Calculated properties

DFT-LDA predicts that intermetallic RuPd2Al3 (space group No. 123) has a volume per atom of 13 Å^3/atom.
DFT (r2SCAN) gives RuCu2Al3 (space group P-3m1) a DOS within ~0.2 eV of EF of 0.293 states/eV per atom, an isotropically averaged Drude plasma energy of 5.188 eV, an in-plane Drude plasma frequency of 5.353 eV, a free-carrier plasma energy in the c direction of 4.841 eV, a ρ × λ (directional average) of 13.33 10⁻¹⁶ Ω m² and an in-plane ρ0 × λ (⊥ c) of 12.56 10⁻¹⁶ Ω m².
DFT (PBEsol) gives titanium molybdenum nitride (TiMo2N) (space group No. 129) a DOS within ~0.2 eV of EF of 0.597 states/eV per atom, a shear modulus (VRH average) of 126.6 GPa, an E_VRH of 327.2 GPa, an elastic constant C11 of 449.3 GPa, an elastic constant C12 of 126.2 GPa and an elastic constant C13 of 180.9 GPa.
hybrid DFT (HSE06) gives Sr3AsBr3 (space group Pm-3m) (on the lattice of Sr3SbBr3) a ⟨dNN⟩ of 3.220 Å and a mean distance between the arsenic site and the 6 closest atoms of 3.220 Å.
MACE-MPA-0 (machine-learned potential) gives Ti3VC2N2 (space group No. 65) (remark: without LO-TO splitting) a highest-frequency Γ mode without LO–TO splitting of 702 cm-1.
DFT (r2SCAN) gives ordered Cs0.5Rb0.5LiZnO2 (space group No. 21) a lowest optical phonon frequency at Γ (imaginary shown as negative) of 50.46 cm-1, a mean electronic dielectric constant ε∞ of 3.417 and a static refractive index n(0) averaged over directions of 1.849.
DFT (r2SCAN) predicts that YAl2GaN4 (space group Pm) has a heat of formation of -1.2 eV per atom.
DFT-LDA gives Cs2RbInF6 (space group R-3) (remark: doubtful: it includes the strain energy of another functional's geometry) a heat of formation of -2.9 eV per atom.
DFT (r2SCAN) predicts that brownmillerite-type Sr2In2O5 (remark: without LO-TO splitting) has a highest-frequency Γ mode without LO–TO splitting of 688 cm-1.
DFT (PBEsol) predicts that Al3Se2S2 (space group No. 12) has a vt (polycrystal) of 3.325 km/s and a Debye temperature ΘD from the average sound velocity of 413.6 K.
TM gives PtNO2F6 (space group No. 65) (remark: doubtful: it includes the strain energy of another functional's geometry) a heat of formation of -1.0 eV per atom.
hybrid DFT (HSE06) predicts that Zn2GeTe4 (space group I-42m) has a unit-cell parameter a of 6.163 Å, a c-axis length of 11.55 Å, a crystal density of 5.402 g/cc and a ⟨dNN⟩ of 2.618 Å.
PET-MAD-S 1.6+D3(BJ) (machine-learned potential) predicts that VNICl3 (space group P-1) has a lowest optical phonon frequency at Γ (imaginary shown as negative) of 47.60 cm-1.
r2SCAN+SOC gives IrRu3 (space group Pmmm) a volume per atom of 14 Å^3/atom.
DFT (r2SCAN) predicts that cadmium selenide (CdSe) (space group No. 160) (uniaxial [1-100] strain of -1%) has a lowest optical phonon frequency at Γ (imaginary shown as negative) of 24.00 cm-1.
hybrid DFT (HSE06) predicts that ordered Sc2P0.5As0.5Bi (space group No. 10) has a DOS within ~0.4 eV of EF of 0.173 states/eV per atom, a shear modulus (VRH average) of 46.96 GPa, an E_VRH of 117.8 GPa, a highest zone-center phonon frequency of the computed cell of 280.2 cm-1, a polycrystalline Poisson's ratio ν (Hill average) of 0.254 and an aggregate compressional wave velocity VP of 4.732 km/s.
DFT (PBEsol) predicts that pyrochlore Lu2V2O7 (space group No. 227) (uniaxial [110] strain of +2.4%) has a net magnetic moment μ of 0.2 Bohr magnetons per atom. As measured, Lu2V2O7 (Fd-3m) has a net moment of 0.176 μB/atom (at 5 K, by magnetisation measurements, on a polycrystal).
DFT (r2SCAN) gives InGa2AsSb2 (space group Cm) a heat of formation of -0.3 eV per atom.
SevenNet-0+D3(BJ) (machine-learned potential) predicts that magnesium manganese mercury telluride (Mg2MnHgTe4) (space group No. 156) (remark: not the ground state; without LO-TO splitting) has a highest-frequency Γ mode without LO–TO splitting of 258 cm-1.
hybrid DFT (HSE06) gives intermetallic LiVCoAl (space group No. 216) ((001) plane strained biaxially by +1.2%) a crystal density of 5.109 g/cc, a ⟨dNN⟩ of 2.476 Å, a shortest Co–neighbor distance in the first coordination shell of 2.476 Å, a d_max from Co to its first coordination shell of 2.476 Å and a strain along the (001) plane normal of -0.830 %.
DFT (r2SCAN) gives In4Ga2As3Sb3 (space group No. 156) (uniaxial [1-100] strain of +1%) (remark: without LO-TO splitting) a highest-frequency Γ mode without LO–TO splitting of 245 cm-1.
PET-MAD-S 1.6 (machine-learned potential) predicts that ThSiSe (space group No. 139) has a lowest optical phonon frequency at Γ (imaginary shown as negative) of -87.93 cm-1.
DFT-LDA predicts that intermetallic Ca2Pd (space group No. 139) has an avg. Fermi velocity vF of 4.181 10⁵ m/s.
DFT (PBEsol) predicts that intermetallic Mg2ScPd2 (space group No. 12) (uniaxial [001] strain of +1.6%) has a DOS within ~0.2 eV of EF of 0.490 states/eV per atom, an E_strain of 0.286 meV per atom and an axial stress under uniaxial loading (tensile positive) of -0.328 GPa.